First-principles data

RbTlIn2Cl4 (P2/m) (+2.4% (010) biaxial strain) was studied in DFT (r2SCAN), where its volume per atom equals 34.4 Å3/atom.

CaMgZnAl (F-43m) (under an applied pressure of 3 GPa) was studied in DFT-LDA, where its volume per atom equals 18.7 Å3/atom.

Within DFT (PBEsol), Pd2RhIn3 (P-3m1) is found to have a volume per atom of 16.8 Å3/atom.

Na2ZnSiS2Se2 (Fmm2) was studied in PET-OMAD-S (machine-learned potential), where its volume per atom equals 24.0 Å3/atom.

Within BEEF-vdW, Mg7In (P-6m2) is found to have a volume per atom of 23.1 Å3/atom.

Within SevenNet-l3i5 (machine-learned potential), Al3GaGeO8 (Cm) is found to have a volume per atom of 10.6 Å3/atom.

Within BEEF-vdW, MoNb3C2N2 (P3m1) is found to have a volume per atom of 11.0 Å3/atom.

Within DFT (r2SCAN), ordered In0.75Al0.25P0.25Sb0.75 (R3m) is found to have a volume per atom of 31.2 Å3/atom.

Within SCAN, Cs2GeCl5Br (I4mm) is found to have a volume per atom of 30.8 Å3/atom.

Within DFT (r2SCAN), RuAg (P3m1) is found to have a volume per atom of 15.4 Å3/atom.

TaIr3 (P63/mmc) was studied in vdW-DF3-opt1, where its volume per atom equals 14.8 Å3/atom. When TaIr3 (Pm-3m) is measured, the volume is 14.67 Å³/atom (diffraction).

Within PET-OMat-S (machine-learned potential), ordered ZrTaSi0.25Ge0.75 (I4mm) is found to have a volume per atom of 18.7 Å3/atom.

HfGaAl2 (Fmmm) was studied in DFT (r2SCAN), where its volume per atom equals 17.0 Å3/atom.

Within MACE-MPA-0+D3(BJ) (machine-learned potential), HfSnS4 (P3m1) (+1.5% (0001) biaxial strain) is found to have a volume per atom of 22.3 Å3/atom.

Within DFT (PBEsol), Ag2CdSe4 (I41/a) (at 6 GPa) is found to have a volume per atom of 20.1 Å3/atom.

CaPd2P4 (I4/mmm) was studied in DFT (PBEsol), where its volume per atom equals 18.6 Å3/atom.

Within PET-OMAD-S (machine-learned potential), Mg2CuAlSe4 (I-42m) is found to have a volume per atom of 23.6 Å3/atom.

Within hybrid DFT (HSE06), europium dicarbide (EuC2) (I4/mmm) (+3% (001) biaxial strain) is found to have a volume per atom of 19.4 Å3/atom. Experimentally, unstrained EuC2 (C2/c) has a volume of 18.70 Å³/atom (298 K, diffraction).

Within vdW-DF-cx, ordered Ta1.5Nb0.5Mo (P4/mmm) is found to have a volume per atom of 16.8 Å3/atom.

Within DFT (PBEsol), KLi2BiS4 (I-42m) is found to have a volume per atom of 24.0 Å3/atom.

elemental bromine (Br) (P21/c) was studied in rVV10, where its volume per atom equals 31.4 Å3/atom. Experimentally, Br (Cmce) has a volume of 33.99 Å³/atom (250 K, diffraction).

Within DFT (r2SCAN), Cu2In (Cmcm) (+1.5% biaxial strain in the (001) plane) is found to have a volume per atom of 15.2 Å3/atom.

tin(IV) oxide (SnO2) (Ama2) was studied in PET-OMAD-S (machine-learned potential), where its volume per atom equals 22.2 Å3/atom. As measured, SnO2 (P42/mnm) has a volume of 11.92 Å³/atom (diffraction).

PtGaGe (F-43m) was studied in DFT (r2SCAN), where its volume per atom equals 17.7 Å3/atom.